DFT results

## Nb₂Se₃ in P2₁/m
r2SCAN results
lattice parameter a: 6.604 Å
unit cell dimension b: 3.471 Å
cell parameter along the c axis: 9.279 Å
mass density: 6.805 g/cm^3
⟨dNN⟩: 2.578 Å
β (conventional cell): 104.1 °
measured: a = 6.503, b = 3.434, c = 9.215 Å (diffraction, on the paper's own axes), density 7.012 g/cm³ (Mo2S3 type, X-ray density, X-ray diffraction)

## GaAl3As2P2 in Pm
r2SCAN results
lattice parameter a: 5.561 Å
unit cell dimension b: 3.940 Å
cell parameter along the c axis: 7.884 Å
mass density: 3.484 g/cm^3
⟨dNN⟩: 2.387 Å
β (conventional cell): 90.02 °

## CsCl-type cobalt monosilicide, under uniaxial strain of -1% in the [111] direction
PBEsol results
lattice parameter a: 2.750 Å
mass density: 6.947 g/cm^3
⟨dNN⟩: 2.360 Å
shortest Co–X distance (X in the first shell): 2.360 Å
largest Co–ligand distance in the first coordination shell: 2.389 Å
strain averaged over the two transverse directions: 0.355 %
measured: unstrained CoSi (cubic, P213): density 6.6 g/cm³

## GaAl2PAs2 in Imm2, -2% biaxial strain in the (100) plane
PBEsol results
lattice parameter a: 4.014 Å
unit cell dimension b: 11.65 Å
cell parameter along the c axis: 5.488 Å
mass density: 3.942 g/cm^3
⟨dNN⟩: 2.372 Å
shortest As–X distance (X in the first shell): 2.420 Å

## Cd2SnSe3S in P1
HSE06 results
lattice parameter a: 5.802 Å
unit cell dimension b: 5.826 Å
cell parameter along the c axis: 7.166 Å
mass density: 5.097 g/cm^3
⟨dNN⟩: 2.512 Å

## Cd₆HgTe₇ in R3m
r2SCAN results
lattice parameter a: 4.642 Å
cell parameter along the c axis: 79.48 Å
mass density: 5.940 g/cm^3
⟨dNN⟩: 2.840 Å

## Au₆Sn₂Bi₃Sb in Amm2, under uniaxial strain of +0.8% in the [001] direction
r2SCAN results
lattice parameter a: 5.783 Å
unit cell dimension b: 5.778 Å
cell parameter along the c axis: 17.63 Å
mass density: 12.22 g/cm^3
⟨dNN⟩: 2.863 Å
shortest Bi–X distance (X in the first shell): 2.865 Å

## La2Ni2SnSiAs2 in P4mm, +1% biaxial strain in the (001) plane
r2SCAN results
lattice parameter a: 4.250 Å
cell parameter along the c axis: 9.710 Å
mass density: 6.550 g/cm^3
⟨dNN⟩: 2.582 Å
shortest Sn–X distance (X in the first shell): 2.506 Å
largest Sn–ligand distance in the first coordination shell: 2.627 Å